How well do first-principles methods describe C2H2N4O2 (P21/c)?

Volume
- expt.: 10.54 Å³/atom (100 K, diffraction)
- expt.: 10.72 Å³/atom (173 K, diffraction)
- expt.: 10.54 Å³/atom (102 K, diffraction)
- calculated, r2SCAN+rVV10: 10.01 Å³/atom